With MS2, we obtain for BaIn<sub>2</sub>O<sub>4</sub> [P2<sub>1</sub>/c] a computed bandgap of 1.4 eV. Measurements on it find a band gap of 2.8 eV (monoclinic, powder, diffuse reflectance).

With DFT (PBEsol), we obtain for C14 LaOs<sub>2</sub> a m<sub>spin</sub>(Os) of 0.00 μB.

Calculations on MnPS<sub>3</sub> [C2/m] with PBE+U yield a m<sub>spin</sub>(Mn) of 4.48 μB. When MnPS3 (C2/m) is measured, the ordered moment is 4.43 μB (for Mn, by neutron diffraction).

With HSEsol, we obtain for CrS [C2/c] a cell length a of 3.862 angstrom, a lattice parameter b of 5.835 angstrom, a lattice parameter c of 6.069 angstrom and an angle β between lattice vectors a and c of 102.67 deg.